DFT results

Within PBEsol, HfCr2CN2 (P-3m1) (at 2 GPa) (remark: doubtful) is found to have a density of states within about 0.4 eV of the Fermi energy of 0.608 states/eV per atom.
Within r2SCAN, ZrWN2 (P-6, #174) is found to have an a of 5.273 angstrom, a cell parameter along the c axis of 5.863 angstrom, a theoretical density of 10.69 g/cm³ and an average nearest-neighbor distance ⟨dNN⟩ of 2.102 angstrom.
Within PBE, ordered Ta0.5Nb0.5VO5 (Amm2, #38) (+2% biaxial strain in the (001) plane) is found to have a V/N of 16 A^3/atom.
YScAuGa (P-43m, #215) (at 3 GPa) was studied in PET-MAD-S 1.6 (machine-learned potential), where its V/N equals 20 A^3/atom.
AuGaSeTe (P4/mmm, #123) was studied in r2SCAN, where its V/N equals 22 A^3/atom.
rock-salt niobium monocarbide was studied in AM05, where its V/N equals 11 A^3/atom. Experiment gives it a volume of 11.16 Å³/atom (diffraction).
ordered W0.5Mo0.5N (Pmm2, #25) (-2% biaxial strain in the (010) plane) was studied in SevenNet-0 (machine-learned potential), where its strain energy equals 16.24 meV atom⁻¹ and its mean in-plane stress (negative in compression) equals -13.29 GPa.
TaVN2 (Pmm2, #25) (-2% uniaxial strain along [100]) was studied in PBE, where its a equals 2.733 angstrom, its lattice constant b equals 2.878 angstrom, its cell parameter along the c axis equals 4.941 angstrom, its theoretical density equals 11.10 g/cm³, its average nearest-neighbor distance ⟨dNN⟩ equals 2.130 angstrom and its minimum first-shell distance around N equals 2.114 angstrom.